At the PET-OMat-S (machine-learned potential) level, Ca₂Sn₄SeS₅ [Cmmm, orthorhombic] (remark: doubtful: the cell and its end members may not have kept one structure) shows an energy relative to the composition-weighted average of CaSn₂S₃ and CaSn₂Se₃ in their I4/mmm forms of 11.89 meV/atom.
According to mBEEF, HfZrSnS6 [Cm] (remark: doubtful: it includes the strain energy of another functional's geometry) has a formation energy per atom of -1.25 eV per atom.
At the r2SCAN+D3(BJ) level, Na₂HgTe₂ [I4/mmm, tetragonal] shows a formation energy per atom of -0.69 eV per atom.
At the r2SCAN+rVV10 level, In2GaBAs4 [Pmm2] shows a theoretical energy band gap of 0.17 eV.
At the DFT-PBEsol level, VIrGe [F-43m] shows a theoretical energy band gap of 0.27 eV.
According to DFT-PBEsol, cesium peroxide [Immm, orthorhombic] has a mean atomic volume of 25.4 Å³ per atom. When it is measured, the volume is 26.11 Å³/atom (diffraction).
According to EAM (force field), Ti3Pd5 [P4/mmm] (remark: doubtful: it relaxed to a cell whose proportions differ from the given one's by over 8%) has a mean atomic volume of 16.4 Å³ per atom.
According to PBEsol+SOC, CeAu₂Al [Fm3̄m, cubic] (in the unit cell of CeAu₂In) has a maximum local spin moment of 0.438 μB and a maximum on-site orbital magnetic moment (absolute value) of 0.371 μB.
At the SevenNet-0 (machine-learned potential) level, MnNi₂Ga [P4/mmm, tetragonal] (remark: doubtful: it relaxed to a cell whose proportions differ from the given one's by over 8%) shows a mean atomic volume of 12.1 Å³ per atom.
According to DFT-r2SCAN, Si3Se4 [Pbam] (+1.6% uniaxial strain along [010], other dimensions held) (remark: doubtful: a control may not isolate what it is meant to, or may not be quite as described; without LO-TO splitting) has an ω_max(Γ) of 382 cm⁻¹.
At the DFT-r2SCAN level, Nb₁₀FeRe [I4/mmm, tetragonal] shows a theoretical density of 9.431 g/cm^3, a mean NN distance of 2.792 Å, a lattice parameter a of 4.576 Å, a unit-cell parameter c of 19.70 Å and a mean bond length between the Fe site and its 8 nearest neighbours of 2.757 Å.
According to r2SCAN+rVV10, Ta₅Pt [Cmmm, orthorhombic] has a theoretical energy band gap of 0.00 eV.
According to DFT-PBEsol, YSn₃Sb₄ [Pm3̄m, cubic] has a mean atomic volume of 28.9 Å³ per atom.
At the PET-OMat-S (machine-learned potential) level, HfTi₂GeC₄ [P3m1, trigonal] shows a formation energy per atom of -0.07 eV per atom.
At the DFT-r2SCAN level, ordered W₁.₅Mo₃.₅Ta [Immm, orthorhombic] shows a Ta–neighbour distance averaged over the 8 closest atoms of 2.759 Å.
At the v2-sregTM level, V₄GaGe [P4/mmm, tetragonal] shows a theoretical energy band gap of 0.00 eV.
At the DFT-HSE06 level, ScGaAlN3 [I4mm] (+3% biaxial strain in the (110) plane) shows a theoretical energy band gap of 2.02 eV.
At the DFT (LDA) level, Li₂ScMnSe₄ [P2/m, monoclinic] shows a total magnetic moment per atom of 0.50 μB/atom.
At the r2SCAN+D4 level, Ca3S2Se [P-3m1] shows a theoretical energy band gap of 2.57 eV.
At the DFT-PBEsol level, Pd6Te3Se [R3] shows a mean atomic volume of 20.2 Å³ per atom.
At the DFT-PBEsol level, Mg₂Be₂SSe₃ [P3m1, trigonal] shows a hole effective mass (harmonic mean over directions) of 0.560 m_e, a G_Hill of 21.23 GPa, a modulus of elasticity (Hill average) of 57.12 GPa, an elastic constant C11 of 94.87 GPa and an elastic constant C12 of 41.81 GPa.
According to DFT-r2SCAN, KCdSbI₅Br [P1, triclinic] has a G_Hill of 4.86 GPa, a modulus of elasticity (Hill average) of 12.82 GPa, a ν (Hill average) of 0.320, a speed of sound (longitudinal, polycrystalline) of 2.077 km/s and a S-wave velocity of the polycrystalline material of 1.069 km/s.
At the DFT-r2SCAN level, AlLaSn [I4/mmm, tetragonal] shows a mean atomic volume of 26.8 Å³ per atom.
According to DFT-PBEsol, MgTa₂Sn [P4/mmm, tetragonal] (in the unit cell of MgZr₂Sn) has a theoretical energy band gap of 0.00 eV.